Simulation summary

CaAl2Si2-type BaCd2As2 (P-3m1); evGW0; calculated band-gap energy: 0.84 eV [observed: band gap = 0.73 eV (powder, photoluminescence)]
ClH3Si5 (P3, #143); HSE06+D3; signed distance to the hull of all other phases (positive above): 82 meV atom⁻¹
CaMnO3 (R-3c); r2SCAN meta-GGA; E_f: -2.61 eV per atom [observed: CaMnO3 (Pnma): formation enthalpy = -1238 kJ/mol, or -2.566 eV/atom (powder)]
CsIBr2 (Pnma); DD-r2SCANH with spin-orbit coupling; calculated band-gap energy: 3.99 eV
TlAg3TiSe4 (P-43m); r2SCAN+rVV10; net spin moment: 0.00 μB/atom
Be8CoCu7 (Pm-3m, #221); r2SCAN meta-GGA; E_f: -0.13 eV per atom
AlB4V (Immm, #71); r2SCAN meta-GGA; E_f: -0.40 eV per atom
RhSbSe (P2_13, #198); HSE06 hybrid DFT; calculated minimum direct band gap: 1.54 eV
sodium bismuth titanate (P4mm, #99); r2SCAN meta-GGA; V/N: 12.6 Å³/atom
BeGeO4Pb (I-4, #82); r2SCAN meta-GGA; calculated density: 6.15 g/cm³; signed distance to the hull of all other phases (positive above): 36 meV atom⁻¹
BNZr2 (Cmcm, #63); r2SCAN meta-GGA; calculated band-gap energy: 0.00 eV
K2PtS2 (Immm, #71); r2SCAN meta-GGA; minimum vertical gap Eg,dir of the model's initial r²SCAN bands: 2.17 eV